1. ordered In0.5Ga0.5Bi [P3m1, No. 156]: MACE-MPA-0 (machine-learned potential) (remark: without LO-TO splitting) top zone-centre optical mode 155 1/cm
2. gamma TiAl: PBEsol (remark: without LO-TO splitting) top zone-centre optical mode 312 1/cm
3. CO2 [P4_2/mnm, No. 136], at 2 GPa: rVV10 (remark: without LO-TO splitting) top zone-centre optical mode 2279 1/cm [observed: CO2 (alpha-CO2 (cubic), Pa-3): highest zone-centre phonon = 2344 cm⁻¹ (film, 65 K, infrared transmission spectroscopy)]
4. TiVInC [P63mc]: HSE06 (remark: without LO-TO splitting) top zone-centre optical mode 675 1/cm
5. TaNbWMo [F-43m, No. 216]: HISS (remark: without LO-TO splitting) top zone-centre optical mode 249 1/cm
6. Cd3HgZn4Te8 [R3m]: Stillinger-Weber (force field) (remark: without LO-TO splitting) top zone-centre optical mode 268 1/cm
7. CaBiPO6 [P312, No. 149]: SevenNet-0 (machine-learned potential) (remark: without LO-TO splitting) top zone-centre optical mode 665 1/cm
8. MoCu8 [I4/mmm, No. 139]: GFN1-xTB (tight binding) (remark: without LO-TO splitting) top zone-centre optical mode 133 1/cm
9. L12 Ni3Au: MACE-MPA-0 (machine-learned potential) (remark: without LO-TO splitting) top zone-centre optical mode 225 1/cm
10. YMnOTe2 [C2/m, No. 12]: PET-OMat-S (machine-learned potential) (remark: without LO-TO splitting) top zone-centre optical mode 428 1/cm
11. InGa6As7 [R3m, No. 160]: MACE-MPA-0 (machine-learned potential) (remark: without LO-TO splitting) top zone-centre optical mode 251 1/cm
12. ordered AlP0.8Sb0.2 [R3m, No. 160]: PET-OMat-S (machine-learned potential) (remark: without LO-TO splitting) top zone-centre optical mode 443 1/cm
13. CBr4N2S3 [Pna2_1, No. 33], at 3 GPa: optB88-vdW (remark: without LO-TO splitting) top zone-centre optical mode 1298 1/cm
14. NaLiVF6 [P312, No. 149]: PET-OMat-S (machine-learned potential) (remark: without LO-TO splitting) top zone-centre optical mode 568 1/cm
15. LaTlTe2 [R-3m, No. 166]: MACE-MPA-0 (machine-learned potential) (remark: without LO-TO splitting) top zone-centre optical mode 122 1/cm
16. V11Fe [Immm]: PET-OMat-S (machine-learned potential) (remark: without LO-TO splitting) top zone-centre optical mode 283 1/cm
17. Ru2Pt3Ag3 [Pmm2, No. 25]: SevenNet-l3i5 (machine-learned potential) (remark: without LO-TO splitting) top zone-centre optical mode 199 1/cm
18. InGa2AuP4 [P-42m, No. 111]: PET-OMat-S (machine-learned potential) (remark: without LO-TO splitting) top zone-centre optical mode 337 1/cm
19. BaSr2CaMg4Co4Cd8 [I4/mmm, No. 139]: PBEsol (remark: without LO-TO splitting) top zone-centre optical mode 381 1/cm
20. AgPtIn3 [P2/m, No. 10]: PET-OMat-S (machine-learned potential) (remark: without LO-TO splitting) top zone-centre optical mode 168 1/cm
21. TaMo7 [Immm, No. 71]: EAM (force field) (remark: without LO-TO splitting) top zone-centre optical mode 277 1/cm
22. OsO2F4 [P61], +1.5% biaxial strain in the (0001) plane, other dimensions held: rVV10 (remark: without LO-TO splitting) top zone-centre optical mode 956 1/cm
23. CTe2 [Pbcn, No. 60]: rVV10 (remark: without LO-TO splitting) top zone-centre optical mode 1060 1/cm
24. TiSi3C4 [Amm2, No. 38]: GFN1-xTB (tight binding) (remark: without LO-TO splitting) top zone-centre optical mode 734 1/cm
25. VMoP2 [P6_3/mmc, No. 194]: PBEsol (remark: without LO-TO splitting) top zone-centre optical mode 451 1/cm
26. Ca3Hg3As2Sb [P-62m]: PBEsol (remark: without LO-TO splitting) top zone-centre optical mode 169 1/cm
27. Na2InH5 [P4/mmm, No. 123]: N12 (remark: without LO-TO splitting) top zone-centre optical mode 1770 1/cm
28. CrIr4 [I4/m, No. 87]: MACE-MPA-0 (machine-learned potential) (remark: without LO-TO splitting) top zone-centre optical mode 200 1/cm
29. TeSO4 [C2/c, No. 15]: SevenNet-l3i5+D3(BJ) (machine-learned potential) (remark: without LO-TO splitting) top zone-centre optical mode 1205 1/cm
30. CaCdSn [P63/mmc]: PBEsol (remark: without LO-TO splitting) top zone-centre optical mode 205 1/cm
31. KGaPbS4 [I-4, No. 82]: PBEsol (remark: without LO-TO splitting) top zone-centre optical mode 359 1/cm
32. Hf5TaAlC3 [P3m1, No. 156]: MACE-MPA-0 (machine-learned potential) (remark: without LO-TO splitting) top zone-centre optical mode 562 1/cm